## PbRhSc in Pnma, orthorhombic
GGA-PBEsol results
V/N: 19.6 Å^3/atom

## titanium in R-3m, rhombohedral
EAM (force field) results
V/N: 17.9 Å^3/atom
measured: Ti (P63/mmc): volume = 17.66 Å³/atom (diffraction)

## VPd3 in Pm-3m
r²SCAN results
V/N: 14.6 Å^3/atom
measured: VPd3 (I4/mmm): volume = 14.34 Å³/atom (diffraction)

## PdK2 in P6/mmm, hexagonal
r²SCAN results
V/N: 29.1 Å^3/atom

## carbon tetrafluoride phase II, under an applied pressure of 0.5 GPa
HSE06+D3 results
remark: doubtful: two programs disagree under rVV10
V/N: 12.6 Å^3/atom
measured: CF4 (C2/c) at ambient pressure: volume = 13.32 Å³/atom (diffraction)

## monoclinic TaBiBa2O6, -3% [010] uniaxial strain
HSE results
V/N: 15.5 Å^3/atom

## Cd3Mg3S4Se2 in P3m1, trigonal, (0001) biaxial strain, ε = +1.5%
GAM results
V/N: 26.9 Å^3/atom

## C6H2F4O2 in P2_1/c, monoclinic, under an applied pressure of 0.5 GPa
HSE06+D3 results
V/N: 10.3 Å^3/atom